First-principles data

[SevenNet-0 (machine-learned potential)] Mo15Co (Pm-3m): lowest ω_opt(Γ) (< 0 if imaginary) = -67.23 cm^-1
[PBEsol] Pb5CdSe3S3 (P4/mmm) (remark: doubtful: the gap is so narrow that the bands may be crossed or inverted): calculated minimum direct band gap = 0.122 eV
[GLLB-SC] β-FeSi2, +3% biaxial strain in the (100) plane, other dimensions held: directionally averaged hole effective mass (harmonic mean) = 0.244 mₑ [lab value: unstrained FeSi2 (Cmce): hole mass 0.9 m_e (multi-band fit to Udono's measured conductivity)]
[r2SCAN] V4Mn5 (I4/mmm), +3% shear strain between [001] and [100]: average DOS within approximately ±0.2 eV of the Fermi level = 0.852 states/eV per atom, strain-induced change in total energy = 3.320 meV/atom, τ = 2.972 GPa
[PET-OMat-S (machine-learned potential)] Pb3HgTe4 (P-1), P-1 order: ΔHf = -0.3 eV atom⁻¹
[HSE06] Hf3NbAl12 (Im-3m): calculated band gap Eg = 0.0 eV
[MGGAC] RhNi2Cu5 (C2/m): average DOS within approximately ±0.2 eV of the Fermi level = 0.930 states/eV per atom
[OFR2] Rb2ZnF2I2 (I4/mmm) (remark: doubtful): directionally averaged hole effective mass (harmonic mean) = 1.099 mₑ
[HSE06] KNaBeGeBr6 (R3), on the lattice of KNaBeGeCl6: calculated band gap Eg = 4.5 eV
[rev-vdW-DF2] Ti3TaSe8 (P-3m1): atomic volume = 22 Å3/atom
[SevenNet-0 (machine-learned potential)] Mg2HgZnTe4 (P3m1): lowest ω_opt(Γ) (< 0 if imaginary) = 22.60 cm^-1
[SOGGA] SrCuF4 (I41/a): maximum local spin moment = 0.702 μB
[PBEsol] TiW4 (Fmmm): atomic volume = 16 Å3/atom
[revTPSS] ScAuSn (P-6m2) (remark: doubtful: it includes the strain energy of another functional's geometry): relative energy E_rel (reference: P-62m structure) = -13.15 meV/atom
[WC] ZrMnGaC (P-6m2), on the lattice of TiMnGaC: calculated band gap Eg = 0.0 eV
[PET-OMat-S (machine-learned potential)] Sr4Ga6O12S (I-43m), +0.75% biaxial strain in the (001) plane: strain-induced change in total energy = 0.285 meV/atom, mean biaxial stress (tension positive) = 0.396 GPa
[PBEsol] columbite-type SnO2, -1.5% biaxial strain in the (100) plane: directionally averaged hole effective mass (harmonic mean) = 1.390 mₑ, 50th-percentile optical transition energy = 8.375 eV, strain-induced change in total energy = 3.863 meV/atom, mean biaxial stress (tension positive) = -3.268 GPa
[r²SCAN+rVV10] MoNi4 (I4/m): calculated band gap Eg = 0.0 eV [lab value: band gap 0 eV (metallic, no gap)]
[r²SCAN+SOC] Cu2SnTe3 (Imm2), +0.5% biaxial strain in the (010) plane: atomic volume = 29 Å3/atom
[optB86b-vdW+U] LaCeCu2Si2 (P-3m1): atomic volume = 20 Å3/atom
[PBEsol] Ti2WRu4Co (C2/m): average DOS within approximately ±0.2 eV of the Fermi level = 1.267 states/eV per atom
[HSE06] Nb2MoO8 (Cmm2) (remark: doubtful: two programs disagree under PBEsol): average nearest-neighbor distance = 1.826 Å, shortest Nb–neighbor distance in the first coordination shell = 1.775 Å
[r2SCAN] GdNiP2 (P4/nmm): calculated band gap Eg = 0.0 eV
[r2SCAN] RbCdInCl6 (P312): isotropic shear modulus μ (Hill approximation) = 6.71 GPa, Young's modulus (Voigt–Reuss–Hill average) = 17.79 GPa, elastic constant C11 = 36.49 GPa, elastic constant C12 = 19.11 GPa, elastic constant C13 = 12.28 GPa